Computed values

1. Cd6 S3 Se1 Te2 in No. 157: Stillinger-Weber (force field) Voigt–Reuss–Hill shear modulus 29.37 GPa, VRH-averaged elastic modulus E 74.20 GPa, frequency of the highest optical mode at Γ in the computed cell 352.6 cm⁻¹, Cd2SSe–Cd2STe mixing energy (P3m1 endmembers as reference) -0.218 meV/atom, ν_H 0.263, longitudinal wave velocity of the polycrystalline aggregate 4.099 km s⁻¹
2. Mn2 Nb2 O7 in No. 12: PBEsol (remark: not the ground state) longitudinal wave velocity of the polycrystalline aggregate 5.321 km s⁻¹, isotropic aggregate V_S 1.890 km s⁻¹, elastic Debye temperature θ_D 266.5 K
3. Al1 In1 S3 in No. 155: HSE06 calculated largest gap near E_F 2.312 eV, calculated energy separation between the highest filled and lowest empty states 2.312 eV
4. CaCdS2O8 in Amm2: HSE06@PBE calculated bandgap energy 5.51 eV
5. tetragonal tungsten disilicide, (110) face, film 9.1 angstroms in thickness: PET-OMAD-S (machine-learned potential) specific surface energy 2.25 J m-2
6. tetragonal Fe2As in P4/nmm, (100) surface, 7.3 Å film: PBE calculated bandgap energy 0.00 eV [measured: bulk Fe2As (P4/nmm): band gap = 0 eV (metallic, no gap)]
7. O5 Sc2 Sn1, (001)-cut slab, thickness ≈ 10 Å, indices referred to the ordered cell: PBEsol lattice parameter along the a axis 3.924 Å, lattice parameter b 10.41 Å, mean distance to the closest neighbouring atom 1.988 Å, thickness between the outermost atoms 8.459 Å
8. Si (silicon) in No. 141, with +1% equibiaxial strain applied parallel to (001): HSE06@PBE calculated largest gap near E_F 1.030 eV, calculated energy separation between the highest filled and lowest empty states 1.030 eV [measured: unstrained Si (α): band gap = 1.1 eV]